{"formula": "Sn2CaBaO6", "sg": "P4/mmm, tetragonal", "case": "-2.4% isotropic strain within the (001) plane", "xc": "LDA", "cell volume per atom [Å3/atom]": 12.7}
{"formula": "ε-FeSi", "sg": "P213", "xc": "PBE", "cell volume per atom [Å3/atom]": 11.0}
{"formula": "AgLi2Sb", "sg": "F-43m, cubic", "xc": "r2SCAN+D4", "cell volume per atom [Å3/atom]": 17.7, "experimental value": "volume = 17.83 Å³/atom (diffraction)"}
{"formula": "NbReB", "sg": "Fmmm", "case": "-1.5% uniaxial strain along [001]", "xc": "SevenNet-l3i5 (machine-learned potential)", "cell volume per atom [Å3/atom]": 12.6}
{"formula": "GaInPAs", "sg": "P-4m2, tetragonal", "case": "-3.6% isotropic strain within the (110) plane", "xc": "PBEsol", "cell volume per atom [Å3/atom]": 23.1}
{"formula": "CuInH2O2", "sg": "C2, monoclinic", "xc": "LDA", "cell volume per atom [Å3/atom]": 10.8}
{"formula": "Pd9Mn3B5", "sg": "P-62m, hexagonal", "xc": "PBE", "cell volume per atom [Å3/atom]": 12.6}
{"formula": "AlCuAgPt", "sg": "Pmmm, orthorhombic", "case": "-0.5% uniaxial strain parallel to [010]", "xc": "optB88-vdW", "cell volume per atom [Å3/atom]": 15.0}